Formula & Space group & System & Functional & Remark & Result & experimental value \\
\hline
strontium monoaluminate & #11 & - & r2SCAN & without LO-TO splitting & highest-frequency Γ mode without LO–TO splitting 708 1/cm & - \\
L10 CoPt & #123 & under uniaxial strain of +2% in the [001] direction & revTPSS & - & volume per atom 13.1 A^3/atom & unstrained CoPt (P4/mmm): volume 13.34 Å³/atom (diffraction) \\
ZrPtCoZn & #119 & - & optB88-vdW & - & calculated energy gap 0.00 eV & - \\
In3P2Sb & I-4m2 & at 3 GPa & r2SCAN+rVV10 & - & volume per atom 27.1 A^3/atom & - \\
BaSrZnGa & #160 & - & PET-OMat-S (machine-learned potential) & - & formation energy from the elements -0.27 eV atom⁻¹ & - \\
η-AuSn$_{4}$ & #68 & - & MACE-MPA-0 (machine-learned potential) & without LO-TO splitting & highest-frequency Γ mode without LO–TO splitting 122 1/cm & - \\
Rb$_{2}$TeO$_{2}$F$_{4}$ & #12 & - & SevenNet-0 (machine-learned potential) & - & polycrystalline shear modulus in the Voigt-Reuss-Hill approximation 7.27 GPa; VRH Young's modulus 18.83 GPa; Voigt-Reuss-Hill Poisson ratio ν$_{VRH}$ 0.295; longitudinal wave velocity of the polycrystalline aggregate 2.462 km/s; v$_{t}$ (polycrystal) 1.327 km/s; elastic Debye temperature θ$_{D}$ 167.8 K & - \\
RhPt$_{2}$Zn & #65 & (001) biaxial strain, ε = -1.5% & r2SCAN+SOC & - & D(E) averaged from about 0.2 eV below to about 0.2 eV above E$_{F}$ 0.752 states/eV per atom; mean Fermi speed 4.870 10⁵ m/s; average in-plane stress (tensile positive) -6.576 GPa & - \\